BiSb₃Se₆ [Cm] by B1WC → calculated lowest direct bandgap 0.490 eV
ordered Ba₀.₅Ca₀.₅BiO₂I [Amm2], +3% equibiaxial strain in (001) by HSE06 → calculated band gap 3.7 eV
Ni₃Rh [Pm3̄m] by HSE06 → calculated band gap 0.0 eV
ZrWAg [P4/nmm] by r2SCAN → formation enthalpy 0.0 eV atom⁻¹
Zn₃PI₃ [Pm] by HSE03 → calculated lowest direct bandgap 2.833 eV
Al₂AsSbO₈ [Cmmm] by PBEsol → transverse acoustic velocity v_T in polycrystalline form 4.976 km/s, elastic Debye temperature θ_D 771.6 K
Nb4C3 [I4/mmm], on the lattice of W4C3 by r²SCAN+D3(BJ) → calculated band gap 0.0 eV
Zn₂La₂CuAgP₄ [Cm] by HSE12 → calculated band gap 0.9 eV
ordered Mg₀.₇₅Cd₀.₂₅S [P4̄3m] by PBEsol → atomic volume 23 Å3/atom
ordered Mg₀.₂Cd₀.₂Hg₀.₆S [R3m] by SevenNet-l3i5+D3(BJ) (machine-learned potential) → formation enthalpy -0.6 eV atom⁻¹
InAl3N4 [P3m1], +2% uniaxial strain along [0001] by r2SCAN → atomic volume 12 Å3/atom
MgCd2HgS4 [Pm], -1.2% uniaxial strain along [001] by r2SCAN (remark: without LO-TO splitting) → highest-frequency Γ mode without LO–TO splitting 340 cm^-1
Ca₂Au [Cmce] by PBEsol → atomic volume 33 Å3/atom
Al3In2P4Sb [P1] by PBEsol (remark: doubtful) → electron effective mass m* 0.34 m_0
NiGaO₃ [P6₃/mmc], -1% equibiaxial strain in (112̄0) by r2SCAN → density of states within about 0.2 eV of the Fermi energy 0.256 states/eV per atom, spin polarization near the Fermi level 100 %, highest spin magnetic moment among all atomic sites 1.020 μB, strain energy per atom 0.928 meV/atom, avg. in-plane stress (+ = tension) -1.918 GPa
PbS [P21/m], at 3 GPa by PBEsol (remark: without LO-TO splitting) → highest-frequency Γ mode without LO–TO splitting 262 cm^-1 [observed: PbS (Fm-3m) at ambient pressure: highest zone-centre phonon = 65 cm⁻¹ (at 300 K)]
Ca₂BN₂I [R3̄m] by GLLB-SC → calculated band gap 5.0 eV
GePb₂Te₃ [P3̄m1], at 4 GPa by PET-OMAD-S (machine-learned potential) (remark: without LO-TO splitting) → highest-frequency Γ mode without LO–TO splitting 155 cm^-1
YRuSi [P4/nmm] by HSE06 (remark: without LO-TO splitting) → highest-frequency Γ mode without LO–TO splitting 361 cm^-1
HfZr₂ [P6/mmm] by LDA → atomic volume 21 Å3/atom
LaRu₂SiGeN [I4mm] by r2SCAN → ρ 7.554 g cm⁻³, mean nearest-neighbor separation 2.153 Å, mean nearest-neighbour (NN) separation for silicon 1.736 Å, mean nearest-neighbour (NN) separation for germanium 1.865 Å
Zr6Si2P [P-62m] by r2SCAN → atomic volume 19 Å3/atom
ordered NbS₁.₂₅Se₀.₇₅ [Cm] by MVS → density of states within about 0.4 eV of the Fermi energy 0.638 states/eV per atom
SnTe₂ [R3̄m], lattice fixed to that of TiTe₂ by HSE06+D3(BJ) → lowest ω_opt(Γ) (< 0 if imaginary) 84.71 cm^-1
NiCu₅ [P2/m] by r2SCAN → cell length a 4.332 Å, unit-cell edge length b 2.527 Å, cell length c 6.154 Å, ρ 9.281 g cm⁻³, mean nearest-neighbor separation 2.496 Å, angle β between the conventional lattice vectors a and c 90.70 degrees
InSc₃Ag₂ [P4/mmm] by TPSS → calculated band gap 0.0 eV
ordered In₁.₅Al₀.₅NAs [Cm] by r2SCAN → density of states within about 0.2 eV of the Fermi energy 0.039 states/eV per atom
BaSi₂ [P6₃/mmc] by PET-OMat-S (machine-learned potential) → formation enthalpy -0.3 eV atom⁻¹ [observed: BaSi2 (Pnma): formation enthalpy = -36.6 kcal/mol (298 K)]
Ca₂MgPAs [Cmc2₁] by mTASK → calculated lowest direct bandgap 2.813 eV
alpha-GeTe, uniaxial ε_[11̄00] = +1%, ε_⊥ = 0 by MACE-MPA-0 (machine-learned potential) → lowest ω_opt(Γ) (< 0 if imaginary) 106.9 cm^-1
B2 CoGa by HSE06 (remark: without LO-TO splitting) → highest-frequency Γ mode without LO–TO splitting 240 cm^-1
CoSiN₂ [P6₃/mmc] by vdW-DF2 → incompressibility 168 GPa